- Ba2CuO2Se (space group P4/mmm): DFT (PBE) cell parameter a 4.076 Å, lattice parameter c 7.608 Å
- Cu₃PS₄ (space group No. 31): DFT (PBE) cell parameter a 7.290 Å, unit-cell parameter b 6.351 Å, lattice parameter c 6.087 Å [observed: a = 7.289, b = 6.334, c = 6.083 Å (single crystal, 296 K, single-crystal XRD, on the paper's own axes)]
- Cd2Zn3S3Te2 (space group R3m): DFT (PBE) cell parameter a 4.179 Å, lattice parameter c 51.88 Å, mass density 4.903 g/cm3, average distance from each atom to its closest neighbor 2.517 Å, minimum atomic pair distance r_min 2.351 Å
- Nb, (111) film, about 10 Å thick: DFT (PBE) cell parameter a 4.671 Å, average distance from each atom to its closest neighbor 2.736 Å, vertical height h between the lowest and highest atoms 8.893 Å
- TiPBr (space group No. 156), C-for-P substitution, 1 in 9: r2SCAN+D3(BJ) cell parameter a 3.515 Å, lattice parameter c 5.982 Å, average bond length at the dopant site (3 nearest neighbors) 1.954 Å, per-atom volume change ΔV/V_0 -2.274 %
- lead fluoride (PbF₂) (space group No. 225): DFT (PBEsol) cell parameter a 5.893 Å, mass density 7.959 g/cm3, average distance from each atom to its closest neighbor 2.552 Å, Pb–neighbour distance averaged over the 8 closest atoms 2.552 Å [observed: a = 5.931 Å (fluorite), density 7.762 g/cm³ (CaF2 type, powder, 310 K, X-ray diffraction)]
- ordered SnSe₁.₂₅S₀.₇₅ (space group No. 8): DFT (r2SCAN) cell parameter a 13.13 Å, unit-cell parameter b 7.532 Å, lattice parameter c 7.697 Å
- ordered Hf₀.₅Ti₀.₅Si (space group No. 11): DFT (PBEsol) cell parameter a 5.098 Å, unit-cell parameter b 3.685 Å, lattice parameter c 6.674 Å, mass density 7.486 g/cm3, average distance from each atom to its closest neighbor 2.516 Å, β (conventional cell) 91.03 deg